Computed values

GGA-PBEsol predicts that the (11-20) facet of wurtzite cadmium(II) sulfide (P63mc) (12.4 Å thick film) has a theoretical band gap of 1.6 eV. In the lab, bulk CdS (hexagonal, P63mc) shows a band gap of 2.42 eV.
HSE06@PBE gives AlBaO6PbTa (F-43m) a theoretical band gap of 4.8 eV.
LDA gives the (10-10) facet of Ba2NbS6Ti (P-3m1) (17.3 Å thick film) a theoretical band gap of 0.0 eV.
revTPSS predicts that GaO3Ti (R3c) has a theoretical band gap of 0.0 eV.
PBEsol0 gives an atomically thin sheet of BiSc3Se2Te4 a theoretical band gap of 2.0 eV.
GGA-PBEsol predicts that AsPSnZn (Cc) has a theoretical band gap of 0.3 eV.
HSE06@PBE gives cadmium(II) chloride (R-3m) a theoretical band gap of 4.8 eV. In experiments on CdCl2 (R-3m), the band gap is 6.4 eV (single crystal, near-normal-incidence reflectance).
vdW-DF predicts that the (010) facet of AlAs5Ga4 (Cm) (6.1 Å thick film) has a theoretical band gap of 0.5 eV. In experiments on Al0.2Ga0.8As (alloy, F-43m), the band gap is 1.7 eV (film, host layers of quantum well solar cell).
PBE+D4 gives the (11-20) facet of CdMgSSe (R3m) (4.2 Å thick film) a theoretical band gap of 2.6 eV.
optB88-vdW gives a sheet of BiSbSeTe2 (P2/m) (1 layer) a theoretical band gap of 0.8 eV.
PBE+D3(BJ) predicts that an atomically thin sheet of tetragonal iron monotelluride (2L) has a theoretical band gap of 0.0 eV.
WC predicts that Co2NiRh3 (R32) has a theoretical band gap of 0.0 eV.
WC predicts that the (0001) facet of BiRb3 (P63/mmc) (11.6 Å thick film) has a theoretical band gap of 0.3 eV.
MS2 predicts that the (11-20) facet of AlAs2In (P3m1) (4.1 Å thick film) has a theoretical band gap of 2.1 eV.
GGA-PBEsol gives the (010) surface of TiPdSi2 (Pmn21) (11.4 Å film) a theoretical band gap of 0.0 eV.
HSE06@PBE gives low quartz (silicon dioxide) a theoretical band gap of 7.5 eV. When SiO2 (P3221) is measured, the band gap is 9.0 eV (quartz, approximate).
GGA-PBE gives the (001) surface of rock-salt CsCl (Fm-3m) (13.8 Å film) a theoretical band gap of 4.7 eV. In the lab, bulk CsCl (Pm-3m) shows a band gap of 8.1 eV.
GGA-PBE gives chalcopyrite As2BeGe a theoretical band gap of 0.6 eV.
HSE06+D3(BJ) predicts that the (110) facet of Ge2LiN3 (Cmc21) (14.3 Å thick film) has a theoretical band gap of 3.9 eV. Experimentally, bulk Ge2LiN3 (Cmc21) has a band gap of 3.9 eV (powder, diffuse reflectance).
HSE06@PBE predicts that GaIn5Se4Te2 (Cm) has a theoretical band gap of 0.6 eV.
HSE06@PBE predicts that the (010) surface of Ge3SSeTe (Cm) (6.0 Å film) has a theoretical band gap of 1.1 eV.
r2SCAN+rVV10 predicts that the (001) facet of β-elemental tin (8.7 Å thick film) has a theoretical band gap of 0.0 eV. As measured, bulk Sn (I41/amd) has a band gap of 0 eV (a metal, no gap).
PBE+D3(BJ) gives an atomically thin sheet of S2SeTeZr2 (Pm) (3L) a theoretical band gap of 0.0 eV.
r²SCAN gives the (110) facet of Heusler LiNi2Sn (8.5 Å thick film) a theoretical band gap of 0.0 eV.